Computed values

According to r2SCAN+rVV10, BaB4N4Te (#11) has a magnetic moment of 0.00 μB per atom. According to r²SCAN, Pb2Rb2O3 (#199) has a density of 6.25 g/cm³, an energy above competing phases of -58 meV/atom and a cohesive energy of 3.63 eV/atom. At the r2SCAN+U level, NiLaF7 (#4) shows a density of 4.33 g/cm³. At the r²SCAN level, PbNi2Sc2 (#65) shows a volume of 17.9 Å³ per atom. According to VASP (PBE, half hole), a surface with H3CO–Si(O)(O)–O–Si–CCH dimers under +1% strain has a O 1s shift of 0.60 eV and a Si 2p shift of the right atom of 1.43 eV. According to our DFT code (r2SCAN), the 4H polytype of SiC containing 10^18.9 Al dopant atoms/cm³ after growth at 1350 °C in a 10^−1 bar hydrogen ambient with anion share 1 (remark: hydrogen from H2 or its compound with the anion, whichever gives it the lower chemical potential) has a log10 of the holes per cm³ of 18.16, an acceptor level of 0.160 eV, a log10 of the compensating charge per cm³ of 12.21 and a supersaturation of -0.467 eV. At the r2SCAN+rVV10 level, the (001) surface of KIr2B2 (I4/mmm) shows a surface energy of 0.59 J/m². At the r²SCAN level, NaH (#225) shows a volume of 13.8 Å³ per atom. Measurements on it find a volume of 14.53 Å³/atom (diffraction). According to our DFT code (PBEsol), Ge: the Ge(001) surface with 3 P and 3 H added, structure f4d453 has an energy from the start of 0.56 eV. According to VASP (mBJ), 20 µm of 2H-AlGaN2, doped to 2.8e16 cm⁻³ has a breakdown voltage of 3070 V, a peak field at breakdown of 5.97 MV/cm, a log10 of the tunnelling current at breakdown of -5.62 A/cm² and an electrons' drift velocity at breakdown of 0.659 10⁷ cm/s. At the PBE level, the SiO2(1 nm)/HfO2(2.2 nm)/MoC heterostructure whose capping plane includes 2 Y and whose contact plane includes 2 Hf and 2 Ta atoms shows a work of separation of 5.35 J/m². At the DD-RSH-CAM level, WSI (#216) shows a calculated band gap by DD-RSH-CAM of 2.25 eV. According to r²SCAN, NiErBC (#129) has a volume of 11.7 Å³ per atom. According to r²SCAN, Re2W4B3 (#140) has a formation energy of -0.25 eV per atom. According to r2SCAN+rVV10, the (10-12) facet of ZrTlTe2 (#156) has a surface energy of 0.30 J/m². At the r²SCAN level, brucite Mg(OH)2 (P-3m1) shows a calculated band gap of 5.19 eV. According to PBEsol, harmonic, SnCaSr3O6 (#167) has a lowest optical phonon at Γ (negative if imaginary) by PBEsol of 105 cm⁻¹, a highest phonon at Γ without the LO shift by PBEsol of 585 cm⁻¹, a lowest phonon among the waves that double the cell (negative if imaginary) by PBEsol of 68 cm⁻¹, a most imaginary phonon (negative, or 0 if there is none) by PBEsol of 0 cm⁻¹, a top of the phonon spectrum by PBEsol of 590 cm⁻¹ and a mean phonon frequency by PBEsol of 272 cm⁻¹. At the r2SCAN+D4 level, the (100) facet of Mo3O2S7 (#38) shows an ionization energy of 6.18 eV. According to PBEsol, eta-Zn2Mg has a magnetic moment of 0.00 μB per atom. At the r²SCAN level, NpOS (#129) (face: (0 0 1)) shows a mean surface energy of the equilibrium shape of 0.95 J/m², a share of the equilibrium shape on its main form of face of 34 %, a flatness of the equilibrium shape of 1.46, an elongation of the equilibrium shape of 1, a sphericity of the equilibrium shape of 0.91 and a formation energy of a 5 nm particle of -2.720 eV per atom. At the r²SCAN level, PbTiO4 (P21212) shows a formation energy of -2.08 eV per atom. According to VASP (PBEsol with hybrid band edges), indium-doped GeO2 with a dopant concentration of 10^15 cm⁻³, annealed at 1000 °C after growth at 1200 °C, an anion share of 1 and a hydrogen partial pressure of 10^0 bar (remark: hydrogen from H2 or its compound with the anion, whichever gives it the lower chemical potential) has an acceptor level of 0.112 eV. According to our DFT code (PBEsol), HfO2: monoclinic HfO2 with 1 Al added, and 1 Hf and 2 O removed, in charge state +1, structure 2bbab8 has an energy from the start of -0.29 eV. According to r²SCAN, Al2CaGeO6 (#5) has a density of 3.98 g/cm³, an energy above competing phases of 47 meV/atom and a cohesive energy of 5.93 eV/atom.